rSCAN predicts that hexagonal cadmium sulfide (+2% biaxial (10-10) strain at constant perpendicular cell length) has a CBM effective mass of 0.14 m_e. When unstrained CdS (P63mc) is measured, the electron mass is 0.2 m_e (0 K).
LDA gives Kr (Fm-3m) a CBM effective mass of 0.40 m_e. In the lab, Kr (solid, Fm-3m) shows an electron mass of 0.5 m_e (from Wannier series of methyl iodide impurity, impurity absorption spectra).
HSE06 predicts that rhombohedral Cu3Ag2 (No. 166) has a lowest Γ-point phonon frequency excluding acoustic modes (imaginary reported as negative) of 49.24 1/cm.
r2SCAN gives Cu2Zn2SSe3 (Cmmm) a density of 6.382 g/cm^3, an average nearest-neighbor distance of 2.538 angstrom, an a-axis length of 7.314 angstrom, a b lattice parameter of 10.28 angstrom, a c-axis lattice parameter of 3.648 angstrom and a mean Zn-site bond distance (CN = 6) of 2.579 angstrom.
HSE06 predicts that hexagonal Fe4BaO7 (No. 176) (+2.25% strain applied along the [1-100] axis) (remark: not the ground state) has a c-axis lattice parameter of 13.78 angstrom, a density of 4.829 g/cm^3, an average nearest-neighbor distance of 1.979 angstrom, a minimum first-shell coordination distance d_min of Fe of 1.868 angstrom, a longest Fe–X distance (X = first-shell neighbor) of 2.093 angstrom and a mean lateral strain ε_lat of -0.747 %. In experiments on unstrained Fe4BaO7 (P63/m), a = 5.16, c = 13.811 Å (diffraction).
GAM predicts that monoclinic Ir2Ti2SiGe (No. 11) (external pressure of 8 GPa) has a near-Fermi-level density of states (DOS, window half-width ≈ 0.4 eV) of 0.669 states/eV per atom.
PET-OMAD-S (machine-learned potential) gives monoclinic ZrMgNa2SeS3 (No. 6) a mean atomic volume of 20.5 Å^3/atom.
PBEsol predicts that hexagonal GaRe2C (No. 187) has a mean atomic volume of 12.2 Å^3/atom.